Simulation summary

| crystal | space group | case | functional | remark | result | measured |
|---|---|---|---|---|---|---|
| HfTiO4 | Pc | +1% biaxial strain in the (001) plane, other dimensions held | DFT (PBE) | doubtful | orientationally averaged effective hole mass (harmonic average) 2.759 mₑ | - |
| HfZrSe2Te2 | P-3m1 | (0001) biaxial strain, ε_∥ = +3%, ε_⊥ = 0 | rev-vdW-DF2 | - | computed E_g 0.0 eV | - |
| MnRuAs | P-62m | at 1.5 GPa | SevenNet-0 (machine-learned potential) | - | cell volume per atom 15 A^3/atom | MnRuAs (P-62m) at ambient pressure: volume 14.76 Å³/atom (diffraction) |
| CdZnHg2Te4 | P-42m | [001] axis strained uniaxially by +2% | DFT-LDA | - | computed E_g 0.0 eV | - |
| AgMnBO3 | C2/c | - | PBE+U | - | cell volume per atom 12 A^3/atom | - |
| strontium lanthanum gallate (SrLaGaO4) | I4mm | (100) plane strained biaxially by -1% | HSE06@PBE | - | computed minimum vertical band gap 5.471 eV | - |
| LiSr3NbO6 | R-3c | - | DFT (PBE) | - | ΔH_f -2.8 eV atom⁻¹ | - |
| GaAl5P6 | Cm | [010] axis strained uniaxially by -2.4% | GFN1-xTB (tight binding) | - | E_strain 4.106 meV per atom; tension-positive uniaxial stress -2.601 GPa | - |
| TaPd5 | F-43m | at the lattice parameters of HfPd5 | DFT (PBE) | - | mean density of states in a window of roughly ±0.2 eV centred on E_F 0.542 states/eV per atom | - |
| Heusler MgNi2In | Fm-3m | +1.5% biaxial strain in the (001) plane | DFT (PBEsol) | doubtful: it includes the strain energy of another functional's geometry | E_strain 4.311 meV per atom | - |
| Ca4GeN4 | P21/c | (010) plane strained biaxially by +1.5% | r2SCAN meta-GGA | - | conduction-band effective mass 0.37 mₑ | - |
| LuRe6Sn6 | P6/mmm | (0001) plane strained biaxially by -1.2% | DFT (PBEsol) | - | mean density of states in a window of roughly ±0.4 eV centred on E_F 0.738 states/eV per atom; ⟨σ_∥⟩ (tension positive) -4.805 GPa | - |
| ScAlAs2 | P4/mmm | - | r2SCAN meta-GGA | - | ΔH_f -0.9 eV atom⁻¹ | - |
| GaYAs2 | P3m1 | - | DFT-LDA | - | computed E_g 0.2 eV | - |
| SbGaS2Te | Imm2 | - | DFT-LDA | doubtful: it includes the strain energy of another functional's geometry | ΔH_f -0.2 eV atom⁻¹ | - |
| Ga6PSb5 | Cm | - | PET-OMAD-S (machine-learned potential) | - | cell volume per atom 27 A^3/atom | - |
| Bi2AlFeO6 | R3 | [0001] axis strained by +3%, remaining dimensions unchanged | WC | not the ground state | largest on-site spin moment 3.698 μB; E_strain 5.987 meV per atom; tension-positive uniaxial stress 5.186 GPa | - |
| Zr4C3N | Pm-3m | - | DFT (PBEsol) | - | K_0 246 GPa | - |
| NbSTe | P-6m2 | - | PBE+D3(BJ) | - | ΔH_f -0.8 eV atom⁻¹ | - |
| Si7C9 | Pmm2 | at 2 GPa | rVV10 | - | cell volume per atom 13 A^3/atom | - |
| Cd2SeTe | P3m1 | +0.75% biaxial strain in the (0001) plane | SevenNet-l3i5 (machine-learned potential) | - | lowest zone-center optical phonon frequency (negative if imaginary) 30.55 cm⁻¹ | - |
| ordered AlAs0.75Sb0.25 | Cm | - | SevenNet-l3i5+D3(BJ) (machine-learned potential) | - | cell volume per atom 24 A^3/atom | - |
| rocksalt potassium chloride | Fm-3m | at 3 GPa | r2SCAN meta-GGA | - | cell volume per atom 28 A^3/atom | KCl (Fm-3m) at ambient pressure: volume 31.08 Å³/atom (298 K, diffraction) |
| Ba2TiSnO6 | Pmm2 | - | rigid-ion Morse (force field) | doubtful | cell volume per atom 13 A^3/atom | - |